Calculated properties

Formula  Space group  Case  Method  Remark  Result  measured
ZnHg4STe4  Imm2, no. 44  -  DFT (PBEsol)  -  ΔH_f -0.20 eV/atom  -
Ti2PBi  P63/mmc, no. 194  -  PET-MAD-S 1.6 (machine-learned potential)  -  elastic tensor component C44 93.01 GPa; ν (Hill average) 0.234; polycrystalline longitudinal sound velocity 5.189 km s⁻¹; isotropic aggregate V_S 3.059 km s⁻¹; elastic Debye temperature θ_D 380.6 K  -
PtTe2 (platinum ditelluride)  Pa-3, no. 205  -  DFT (LDA)  -  cell volume per atom 24.0 Å^3/atom  PtTe2 (P-3m1): volume = 24.43 Å³/atom (diffraction)
VTe  Cmcm  -2% biaxial strain in the (001) plane  DFT (PBEsol)  -  largest local spin magnetic moment μ_spin 1.947 μB; strain energy 4.235 meV/atom; mean in-plane stress σ_∥ (positive = tensile) -1.516 GPa  -
NaLaRuH6  F-43m, no. 216  -  DFT (PBEsol)  -  elastic tensor component C44 34.45 GPa; ν (Hill average) 0.259; polycrystalline longitudinal sound velocity 4.832 km s⁻¹; isotropic aggregate V_S 2.755 km s⁻¹; elastic Debye temperature θ_D 417.0 K  -
Be2HgZn2Te5  I-4m2, no. 119  -  DFT (r2SCAN)  -  cell volume per atom 27.4 Å^3/atom  -
MnCu5P  P4/mmm, no. 123  -  DFT (LDA)  -  DOS within ~0.2 eV of E_F 0.543 states/eV per atom; spin polarisation in the vicinity of the Fermi level -30.90 %; largest local spin magnetic moment μ_spin 3.439 μB  -
Mg3Mn3Se2Te4  P3m1, no. 156  -  DFT (PBEsol)  -  theoretical density 4.240 g cm⁻³; mean nearest-neighbour distance 2.633 Å; unit-cell parameter a 4.384 Å; lattice parameter c 21.32 Å; average of the 4 shortest interatomic distances from the Mn site 2.684 Å  -
K2UF6 (potassium hexafluorouranate(IV))  P-62m, no. 189  -  PBEsol+SOC  -  largest local spin magnetic moment μ_spin 1.582 μB; maximum absolute local orbital moment 2.774 μB  -
LaCu4Sn2  I4/mcm  -  vdW-DF3-opt1  -  ΔH_f -0.29 eV/atom  -
PtAu3Pd3Al  C2/c  -  DFT (PBEsol)  -  elastic Debye temperature θ_D 245.6 K  -
Ba2MnSe4  I4/mmm, no. 139  -  hybrid DFT (HSE06)  not the ground state  largest local spin magnetic moment μ_spin 3.842 μB  -